Simulation summary

MgSb$_2$ (No. 64) was studied in r2SCAN, where its mass per unit volume equals 5.191 g cm⁻³, its mean NN distance equals 2.876 Å, its lattice parameter a equals 8.793 Å, its b lattice parameter equals 9.204 Å, its cell length c equals 12.70 Å and its average Sb-site bond length (2 nearest neighbors) equals 2.835 Å.
Within r2SCAN, HgPb$_4$S$_5$ (No. 166) is found to have a mass per unit volume of 7.763 g cm⁻³, a mean NN distance of 2.927 Å, a lattice parameter a of 4.174 Å, a cell length c of 50.60 Å and an average Hg-site bond length (6 nearest neighbors) of 2.825 Å.
BaCuPb$_2$ (No. 63) was studied in PBEsol, where its mass per unit volume equals 8.943 g cm⁻³, its mean NN distance equals 2.921 Å, its lattice parameter a equals 4.859 Å, its b lattice parameter equals 19.54 Å, its cell length c equals 4.815 Å and its average first-shell bond length around the Pb site equals 2.815 Å.
VSn3S2Se6 (P3m1) was studied in r²SCAN+rVV10, where its mass per unit volume equals 5.402 g cm⁻³, its mean NN distance equals 2.622 Å, its lattice parameter a equals 3.730 Å, its cell length c equals 24.11 Å and its average V-site bond length (6 nearest neighbors) equals 2.516 Å.
Within r2SCAN, Li$_2$CdPbO$_4$ (No. 10) is found to have a mass per unit volume of 7.108 g cm⁻³, a mean NN distance of 2.204 Å, a lattice parameter a of 5.395 Å, a b lattice parameter of 3.238 Å, a cell length c of 5.710 Å and a lattice parameter β (conventional cell) of 111.4 degrees.
Within PBEsol, Ru$_2$PtMn (No. 47) is found to have a mass per unit volume of 14.28 g cm⁻³, a mean NN distance of 2.540 Å, a lattice parameter a of 2.642 Å, a b lattice parameter of 3.717 Å, a cell length c of 5.354 Å and an average Ru-site bond length (12 nearest neighbors) of 2.650 Å.
Be$_2$ZnS$_2$Se (No. 36) was studied in r2SCAN, where its mass per unit volume equals 3.707 g cm⁻³, its mean NN distance equals 2.174 Å, its lattice parameter a equals 10.94 Å, its b lattice parameter equals 6.259 Å, its cell length c equals 5.925 Å and its average Be-site bond length (4 nearest neighbors) equals 2.153 Å.
Mg2PbH6 (P-31m) was studied in HSE06, where its mass per unit volume equals 3.821 g cm⁻³, its mean NN distance equals 2.001 Å, its lattice parameter a equals 5.128 Å, its cell length c equals 4.998 Å and its average H-site bond length (2 nearest neighbors) equals 1.958 Å.
Al2GaSe3 (C2/m) was studied in HSE06+D3, where its mass per unit volume equals 3.908 g cm⁻³, its mean NN distance equals 2.439 Å, its lattice parameter a equals 17.05 Å, its b lattice parameter equals 3.751 Å, its cell length c equals 9.989 Å and its lattice parameter β (conventional cell) equals 106.4 degrees.
Within r2SCAN, TaZrW2C4 (P2/m) is found to have a mass per unit volume of 12.88 g cm⁻³, a mean NN distance of 2.205 Å, a lattice parameter a of 5.439 Å, a b lattice parameter of 3.159 Å, a cell length c of 5.478 Å and a lattice parameter β (conventional cell) of 109.5 degrees.
Within HSE06+D3, ordered SnS$_{1.5}$Se$_{0.5}$ (No. 6) is found to have a mass per unit volume of 4.650 g cm⁻³ and a mean NN distance of 2.579 Å.
AuCd$_4$ (No. 87) was studied in r2SCAN, where its mass per unit volume equals 10.69 g cm⁻³, its mean NN distance equals 3.021 Å, its lattice parameter a equals 6.877 Å, its cell length c equals 4.250 Å and its average Cd-site bond length (12 nearest neighbors) equals 3.054 Å.
Cr$_5$AlSi$_4$ (No. 123) was studied in r2SCAN, where its mass per unit volume equals 5.354 g cm⁻³, its mean NN distance equals 2.503 Å, its lattice parameter a equals 2.957 Å, its cell length c equals 14.17 Å and its average first-shell bond length around the Cr site equals 2.660 Å.
Within PBEsol, LiTaO3 (R-3c) is found to have a mass per unit volume of 7.392 g cm⁻³, a mean NN distance of 1.971 Å, a lattice parameter a of 5.183 Å, a cell length c of 13.66 Å and an average Ta-site bond length (6 nearest neighbors) of 1.981 Å. In experiments on it, a = 5.22, c = 13.763 Å (trigonal). In experiments on LiTaO3 (3m, R3c), the density is 7.45 g/cm³ (single crystal).
HfPt2S6 (P-31m) was studied in r²SCAN+D3(BJ), where its mass per unit volume equals 6.770 g cm⁻³, its mean NN distance equals 2.416 Å, its lattice parameter a equals 6.050 Å, its cell length c equals 5.888 Å and its average Pt-site bond length (6 nearest neighbors) equals 2.401 Å.
Within r2SCAN, Rb3NbO8 (I-42m) is found to have a mass per unit volume of 3.948 g cm⁻³, a mean NN distance of 1.862 Å, a lattice parameter a of 7.099 Å, a cell length c of 7.966 Å and an average first-shell bond length around the Rb site of 3.050 Å. Experiment gives Rb3NbO8 (I-42m) a = 7.061, c = 8.063 Å (single crystal, single-crystal X-ray diffraction).
Within r2SCAN, Mg$_3$Lu$_4$Al (No. 123) is found to have a mass per unit volume of 6.781 g cm⁻³, a mean NN distance of 3.153 Å, a lattice parameter a of 3.647 Å, a cell length c of 14.73 Å and an average Lu-site bond length (14 nearest neighbors) of 3.379 Å.
Within r2SCAN, CuAu-I-type MnPt is found to have a mass per unit volume of 14.02 g cm⁻³, a mean NN distance of 2.719 Å, a lattice parameter a of 2.845 Å, a cell length c of 3.659 Å and an average Pt-site bond length (12 nearest neighbors) of 2.761 Å. In the lab, it shows a = 2.827 Å (β1, primitive tetragonal, 50 at.% Pt, c/a = 1.298, X-ray diffraction).
Within r2SCAN, Ir$_3$RuS$_8$ (No. 148) is found to have a mass per unit volume of 8.381 g cm⁻³, a mean NN distance of 2.344 Å, a lattice parameter a of 8.047 Å, a cell length c of 9.902 Å and an average S-site bond length (3 nearest neighbors) of 2.357 Å.
Within r2SCAN, FePd3Pt5 (Imm2) (spins alternating (001) planes) is found to have a mass per unit volume of 16.78 g cm⁻³ and a mean NN distance of 2.713 Å.
InSb$_3$S$_2$Se$_2$Te$_2$ (No. 8) was studied in r²SCAN+D3(BJ), where its mass per unit volume equals 5.676 g cm⁻³, its mean NN distance equals 2.722 Å, its lattice parameter a equals 19.64 Å, its b lattice parameter equals 4.032 Å, its cell length c equals 7.102 Å and its lattice parameter β (conventional cell) equals 95.10 degrees.
Rh$_2$CoNiAl$_4$ (No. 99) was studied in r2SCAN, where its mass per unit volume equals 7.192 g cm⁻³, its mean NN distance equals 2.510 Å, its lattice parameter a equals 2.928 Å, its cell length c equals 11.62 Å and its average Rh-site bond length (14 nearest neighbors) equals 2.728 Å.
HfNbMoS6 (R3) was studied in rVV10 (remark: not the ground state), where its mass per unit volume equals 5.099 g cm⁻³, its mean NN distance equals 2.496 Å, its lattice parameter a equals 5.990 Å, its cell length c equals 17.60 Å and its average Mo-site bond length (6 nearest neighbors) equals 2.489 Å.
TaCoAg$_2$Al$_4$ (No. 123) was studied in PBEsol, where its mass per unit volume equals 7.702 g cm⁻³, its mean NN distance equals 2.725 Å, its lattice parameter a equals 3.908 Å, its cell length c equals 7.955 Å and its average Ag-site bond length (12 nearest neighbors) equals 2.832 Å.